With DFT-HSE06, we obtain for ordered Ga$_{0.2}$Al$_{0.8}$P$_{0.6}$As$_{0.4}$ (R3m) an atomic volume of 21.5 Å^3/atom.
Calculations on InGaTe$_3$ (Cmc2$_1$) (uniaxial strain ∥ [100]: +4.5%) with PET-MAD-S 1.6+D3(BJ) (machine-learned potential) (remark: without LO-TO splitting) yield a highest-frequency Γ mode without LO–TO splitting of 230 cm⁻¹.
With DFT (LDA), we obtain for In$_2$WO$_6$ (P-31m) a K$_0$ of 218 GPa.
With DFT-PBEsol, we obtain for KTlIn2Cl4 (P2/m) (on the lattice of RbTlIn2Cl4) a computed smallest valence-to-conduction band gap at the same k-point of 1.876 eV.
Calculations on TiAu$_2$ (I4/mmm) (+2.4% (100) biaxial strain) with r2SCAN+D3(BJ) yield a computed bandgap of 0.00 eV.
With SevenNet-0 (machine-learned potential), we obtain for MgBeZn$_2$Se$_4$ (P3m1) an elastic stiffness c44 of 20.78 GPa, a Poisson's ratio ν$_H$ in the Hill approximation of 0.324, a longitudinal wave velocity of the polycrystalline aggregate of 4.551 km s⁻¹, a transverse elastic wave velocity in the polycrystal of 2.321 km s⁻¹ and a Debye temperature from elastic wave velocities of 272.5 K.
With PET-MAD-S 1.6 (machine-learned potential), we obtain for InGa4AlNP5 (Cm) a Hill shear modulus of 50.34 GPa, an aggregate Young's modulus Y (VRH) of 126.2 GPa, a maximum phonon frequency at Γ (simulation cell) of 542.1 cm⁻¹, a ΔE$_{mix}$ vs. Cm In$_5$AlNP$_5$ and Cm Ga$_5$AlNP$_5$ of -40.39 meV per atom, a Poisson's ratio ν$_H$ in the Hill approximation of 0.253 and a Vickers hardness H$_V$ from an empirical formula of 7.601 GPa.
With DFT-PBEsol, we obtain for TiAg$_2$Ga (P6$_3$/mmc) an elastic stiffness c33 of 207.0 GPa, an elastic stiffness c44 of 38.83 GPa, a Poisson's ratio ν$_H$ in the Hill approximation of 0.348, a longitudinal wave velocity of the polycrystalline aggregate of 4.660 km s⁻¹, a transverse elastic wave velocity in the polycrystal of 2.250 km s⁻¹ and a Debye temperature from elastic wave velocities of 293.5 K.
Experiment gives K3PS4 (Pnma) a volume of 26.93 Å³/atom (diffraction). With PET-MAD-S 1.6+D3(BJ) (machine-learned potential), we obtain for K3PS4 (I-43m) an atomic volume of 26.6 Å^3/atom.
With DFT-r2SCAN, we obtain for KSnSe$_3$ (P-1) an average electron effective mass of 0.55 mₑ.
With DFT-PBEsol, we obtain for ordered Zn$_{0.5}$Hg$_{0.5}$Te (P-4m2) (remark: doubtful: two programs disagree under PBEsol) a lattice thermal conductivity perpendicular to the c axis at 300 K of 2.575 W/mK.
Calculations on Mo$_3$Ir (Pm-3n) with DFT (LDA) yield an enthalpy of formation of -0.11 eV atom⁻¹.
Calculations on ordered Cd$_{0.5}$Hg$_{0.5}$S$_{0.5}$Te$_{0.5}$ (Pmm2) with SOGGA (remark: without LO-TO splitting) yield a highest-frequency Γ mode without LO–TO splitting of 265 cm⁻¹.
With GFN1-xTB (tight binding), we obtain for W8Hg (I4/mmm) (+3.6% uniaxial strain along [001]) (remark: without LO-TO splitting) a highest-frequency Γ mode without LO–TO splitting of 202 cm⁻¹.
Calculations on Pd$_3$Cd (Pm-3m) with DFT-PBEsol yield an atomic volume of 15.4 Å^3/atom.
Calculations on LiRuF$_6$ (P312) (+2% (11-20) biaxial strain) with r2SCAN+D3(BJ) yield a net spin moment of 0.38 μB/atom.
With DFT-HSE06, we obtain for B$_2$NP (Pmc2$_1$) (-2.4% (100) biaxial strain) a computed smallest valence-to-conduction band gap at the same k-point of 1.679 eV.
Calculations on La$_3$TeS$_2$ (P-3m1) with DFT-PBEsol yield a basal-plane resistivity scaling figure of merit (ρ$_{0λ}$) of 18.36 10⁻¹⁶ Ω m², a ρ × λ parallel to the c axis of 19.78 10⁻¹⁶ Ω m², a Poisson's ratio ν$_H$ in the Hill approximation of 0.297, a longitudinal wave velocity of the polycrystalline aggregate of 4.506 km s⁻¹, a transverse elastic wave velocity in the polycrystal of 2.420 km s⁻¹ and a Debye temperature from elastic wave velocities of 268.2 K.
With revM06, we obtain for HfS$_2$ (Pbca) a computed smallest valence-to-conduction band gap at the same k-point of 3.674 eV.
With PET-MAD-S 1.6 (machine-learned potential), we obtain for SrTiPt2Sn (I-4m2) an elastic stiffness c44 of 32.13 GPa, a Poisson's ratio ν$_H$ in the Hill approximation of 0.354, a longitudinal wave velocity of the polycrystalline aggregate of 3.828 km s⁻¹, a transverse elastic wave velocity in the polycrystal of 1.817 km s⁻¹ and a Debye temperature from elastic wave velocities of 218.1 K.
Calculations on TiHf$_2$NbC$_4$ (Pmm2) (in the unit cell of TiTa$_2$NbC$_4$) with DFT-PBEsol yield a bulk resistivity at room temperature of 13.9 μΩ-cm.
Calculations on InAl3N2As2 (P3m1) (-0.5% biaxial strain in the (11-20) plane) with DFT-PBEsol (remark: doubtful) yield a bulk resistivity at room temperature of 60.6 μΩ-cm.
Calculations on Al4SeS3 (Cm) with HSE06+D3(BJ) (remark: doubtful) yield an average electron effective mass of 0.42 mₑ.
Calculations on ordered Ga$_{0.2}$In$_{0.8}$As$_{0.6}$P$_{0.4}$ (R3m) (under 2 GPa pressure) with GFN1-xTB (tight binding) (remark: without LO-TO splitting) yield a highest-frequency Γ mode without LO–TO splitting of 361 cm⁻¹.
With DFT-PBEsol, we obtain for SrAlGaGe2 (I-4m2) a D$_{calc}$ of 5.090 g/cm3, an average distance from each atom to its closest neighbor of 2.762 angstrom, a unit-cell parameter a of 4.225 angstrom, a c lattice constant of 12.04 angstrom and a mean distance between the aluminum site and the 8 closest atoms of 2.804 angstrom.
Calculations on SrMgScPt$_2$ (I-4m2) with PET-OMat-S (machine-learned potential) yield an atomic volume of 22.8 Å^3/atom.
With DFT-PBEsol, we obtain for B1 CaSe (uniaxial strain ∥ [111]: +1%) an atomic volume of 25.4 Å^3/atom.
Calculations on ordered GaAs$_{0.6}$Sb$_{0.4}$ (I-4m2) with DFT (LDA) (remark: doubtful: it includes the strain energy of another functional's geometry) yield an enthalpy of formation of -0.21 eV atom⁻¹.
With mBJ, we obtain for ordered PbS$_{0.25}$Se$_{0.5}$Te$_{0.25}$ (Cmmm) a computed smallest valence-to-conduction band gap at the same k-point of 0.905 eV.
Calculations on Y$_2$HfIn$_3$ (P4/mmm) with WC yield a density of states N(E) averaged over approximately E$_F$ ± 0.2 eV of 0.865 states/eV per atom.
In experiments on Ru2Ge3 (P-4c2), the band gap is 0.34 eV (tetragonal high-temperature phase, high-temperature phase, gap derived from resistivity, resistivity vs temperature). Calculations on high-temperature Ru$_2$Ge$_3$ with DFT-HSE06 yield a computed smallest valence-to-conduction band gap at the same k-point of 0.773 eV.
Calculations on Zr4Ga3Si5 (Cm) with DFT-HSE06 yield a density of states N(E) averaged over approximately E$_F$ ± 0.4 eV of 0.291 states/eV per atom.